When CuGeO<sub>2</sub> (No. 36) (-2% equibiaxial strain in (001)) is calculated with PBE, the longest distance from Cu to its first shell of neighbours is 2.056 Å and the strain normal to the (001) plane is 1.010 %.
When SnHfO<sub>4</sub> (No. 164) (at 2 gigapascals) is calculated with PBE, the calculated band gap is 2.4 eV.
When B1 YN is calculated with PBE, the volume is 15 Å³/atom. As measured, it has a volume of 14.50 Å³/atom (diffraction).
We ran PET-MAD-S 1.6 (machine-learned potential) on HfGaN<sub>2</sub>F (No. 187) and found that its volume is 12 Å³/atom.
We ran PET-OMat-S (machine-learned potential) on ordered Zr<sub>0.4</sub>Hf<sub>0.6</sub>N (No. 166) and found that its shear modulus (Hill average) is 133.4 GPa, its Young's modulus (Hill average) is 339.0 GPa, its elastic constant C11 is 415.3 GPa, its elastic constant C12 is 148.5 GPa, its elastic constant C13 is 175.6 GPa and its elastic constant C33 is 382.5 GPa.
When ordered Ge<sub>0.1</sub>Si<sub>0.9</sub> (No. 119) (+1.6% uniaxial deformation along [100], cell otherwise fixed) is calculated with GFN1-xTB (tight binding), the hole mass (harmonic mean over directions) is 0.292 m_e, the energy relative to the unstrained cell is 2.578 meV/atom and the uniaxial stress, positive in tension is 2.277 GPa.
We ran PBE on NbWSi<sub>2</sub> (No. 26) and found that its volume is 15 Å³/atom.
When alpha-TiNBr (Pmmn) (-1.5% biaxial strain in the (001) plane) is calculated with LDA+U, the mean electron mass is 0.46 m_e.
We ran SevenNet-l3i5 (machine-learned potential) on TaSbO<sub>5</sub> (No. 6) (-1.5% equibiaxial strain in (001)) and found that its volume is 14 Å³/atom.
When zinc-blende ZnSe (F-43m) (+3.6% biaxial strain in the (001) plane) is calculated with r²SCAN, the hole mass (harmonic mean over directions) is 0.279 m_e, the energy relative to the unstrained cell is 13.09 meV/atom and the mean in-plane stress, positive in tension is 2.641 GPa. Experiment gives unstrained ZnSe (zincblende, F-43m) a hole mass of 0.6 m_e (300 K).
We ran r2SCAN+rVV10 on WPBr (P-6m2) (at 1 GPa) and found that its calculated band gap is 0.0 eV.
We ran PET-OMat-S (machine-learned potential) on ordered PbS<sub>0.4</sub>Se<sub>0.6</sub> (No. 166) and found that its volume is 29 Å³/atom.
When Nb<sub>2</sub>LiNaO<sub>6</sub> (No. 146) (-3.6% equibiaxial strain in (0001)) is calculated with PBE (remark: doubtful), the hole mass (harmonic mean over directions) is 2.356 m_e.
We ran r²SCAN on ordered Si<sub>0.5</sub>Sn<sub>0.5</sub> (No. 119) (at 2 gigapascals) and found that its density of states within about 0.2 eV of the Fermi level is 0.368 states/eV per atom and its mean Fermi velocity is 13.11 10⁵ m/s.
We ran revPBE on La3YO6 (P3m1) (-2% uniaxial strain along [1-100]) and found that its mean electron mass is 1.70 m_e.
We ran PBE on PtNi (No. 166) and found that its density of states within about 0.2 eV of the Fermi level is 1.454 states/eV per atom, its spin polarisation near the Fermi level is -67.82 %, its largest spin moment on one atom is 0.848 μB and its energy relative to the P4/mmm structure is 38.26 meV/atom. When Ni0.5Pt0.5 (alloy, Fm-3m) is measured, the ordered moment is 0.28 μB (for Ni, magnetic diffuse neutron scattering).
We ran HSE06 on a sheet of CrSBr (-1.2% uniaxial strain in its plane, at right angles to a shortest lattice vector) and found that its net moment is 1.0 μB/atom.
We ran r2SCAN+D3(BJ) on ordered Hg<sub>0.5</sub>Zn<sub>0.5</sub>Te (No. 12) (remark: doubtful: it includes the strain energy of another functional's geometry) and found that its energy of formation is -0.2 eV/atom.
We ran PET-OMat-S (machine-learned potential) on Al<sub>2</sub>Os (No. 71) and found that its energy of formation is -0.3 eV/atom.
When MgTiO3 (C2/m) is calculated with revPBE (remark: doubtful: it includes the strain energy of another functional's geometry), the energy of formation is -2.8 eV/atom. As measured, MgTiO3 (R-3) has a formation enthalpy of -1573.6 kJ/mol, or -3.2619 eV/atom.
We ran MACE-MPA-0 (machine-learned potential) on Zn<sub>3</sub>SeTe<sub>2</sub> (No. 44) and found that its volume is 28 Å³/atom.
When SnSi<sub>2</sub>O<sub>6</sub> (No. 5) is calculated with mBJ, the calculated band gap is 5.5 eV.
We ran PET-OMat-S (machine-learned potential) on ordered NbAs<sub>0.25</sub>P<sub>0.75</sub> (No. 5) (+2.4% equibiaxial strain in (001)) and found that its energy relative to the unstrained cell is 21.91 meV/atom and its mean in-plane stress, positive in tension is 8.332 GPa.
We ran MACE-MPA-0 (machine-learned potential) on Cu4Mn4PAs3 (Amm2) (-1% biaxial strain in the (001) plane) (remark: not the ground state) and found that its energy relative to the unstrained cell is 0.693 meV/atom and its mean in-plane stress, positive in tension is -0.820 GPa.